Calculated properties

We ran DFT (PBEsol) on SrNiTeO<sub>6</sub> (P312, No. 149) (+3.6% biaxial strain parallel to (0001), zero out-of-plane strain) and found that its energy difference ΔE with respect to the unstrained lattice is 31.72 meV/atom and its average in-plane stress (tensile positive) is 9.968 GPa.

We ran hybrid DFT (HSE06) on BiO<sub>2</sub> (C2/c, No. 15) and found that its calculated VBM–CBM gap is 2.3 eV. In experiments on BiO2 (C2/c), the optical gap is 2.0 eV (monoclinic, powder, UV-Vis diffuse reflectance).

When Hf3N4 (Fd-3m) is calculated with TM, the volume is 13 A^3/atom. Experimentally, Hf3N4 (I-43d) has a volume of 10.75 Å³/atom (diffraction).

When Zr<sub>2</sub>Mo<sub>3</sub>N<sub>5</sub> (P-6m2, No. 187) is calculated with DFT (PBEsol) (remark: without LO-TO splitting), the highest-frequency Γ mode without LO–TO splitting is 593 cm⁻¹.

We ran hybrid DFT (HSE06) on Pb<sub>2</sub>Sb<sub>2</sub>O<sub>7</sub> (Imma, No. 74) and found that its calculated smallest valence-to-conduction band gap at the same k-point is 3.353 eV.

When SrGe<sub>2</sub>I<sub>6</sub> (C2/m, No. 12) is calculated with vdW-DF-C09, the volume is 37 A^3/atom.

We ran hybrid DFT (HSE06) on KNaZn2As2 (P-3m1) and found that its calculated VBM–CBM gap is 1.3 eV.

We ran DFT (PBEsol) on Nb3Mo5 (Amm2) and found that its volume is 16 A^3/atom.

When Sr2LaTaSe6 (R-3) is calculated with DFT (PBEsol), the C13 is 37.66 GPa, the C33 is 58.60 GPa, the C44 is 22.60 GPa, the ν (Hill average) is 0.331, the polycrystalline longitudinal elastic wave velocity v<sub>l</sub> is 3.764 km s⁻¹ and the v<sub>t</sub> (polycrystal) is 1.891 km s⁻¹.

We ran DFT (PBEsol) on LaPtSi (I4<sub>1</sub>md, No. 109) (-1.5% biaxial strain parallel to (001), zero out-of-plane strain) and found that its N(E) within ~0.2 eV of E<sub>F</sub> is 0.639 states/eV per atom, its energy difference ΔE with respect to the unstrained lattice is 7.743 meV/atom and its average in-plane stress (tensile positive) is -3.941 GPa.

We ran SevenNet-l3i5 (machine-learned potential) on BaPtZnAl2 (I4mm) and found that its incompressibility is 62 GPa.

We ran DFT (r2SCAN) on Al<sub>2</sub>Se<sub>2</sub>Te (I4<sub>1</sub>md, No. 109) (at 8 GPa) and found that its a-axis lattice constant is 6.894 Å, its length of lattice vector c is 9.962 Å, its ρ<sub>calc</sub> is 4.763 g cm⁻³, its mean nearest-neighbour (NN) spacing is 2.384 Å, its d<sub>min</sub>(Te–first shell) is 2.534 Å and its maximum first-shell bond length around tellurium is 2.534 Å.

When Cd<sub>2</sub>AsI (I-42d, No. 122) (at 3 GPa) is calculated with vdW-DF3-opt2, the volume is 32 A^3/atom.

When Ag<sub>2</sub>SnGeTe<sub>4</sub> (Fmm2, No. 42) is calculated with DFT (PBEsol), the enthalpy of formation is 0.0 eV/atom.

We ran evGW0@r2SCAN on ordered Mg<sub>0.25</sub>Cd<sub>0.75</sub>Se (P3m1, No. 156) and found that its calculated smallest valence-to-conduction band gap at the same k-point is 2.060 eV.

When MnAlGe (Pnma, No. 62) is calculated with DFT (PBEsol), the volume is 13 A^3/atom. When MnAlGe (P4/nmm) is measured, the volume is 15.15 Å³/atom (diffraction).